Simulation summary

Calculations on Mg$_3$Pd$_4$In$_2$ intermetallic (space group P$\bar{3}$m1) with DFT (LDA) yield a ΔH$_f$ of -0.64 eV atom⁻¹. Experiment gives In0.5Al0.5P (zincblende random alloy, F-43m) a smallest direct gap of 2.6 eV (film, low-temperature optical absorption). Calculations on ordered In$_{0.5}$Al$_{0.5}$P (space group P$\bar{4}$m2) (at 1.5 GPa) with DD-r2SCANH yield a computed minimum direct band gap of 2.323 eV.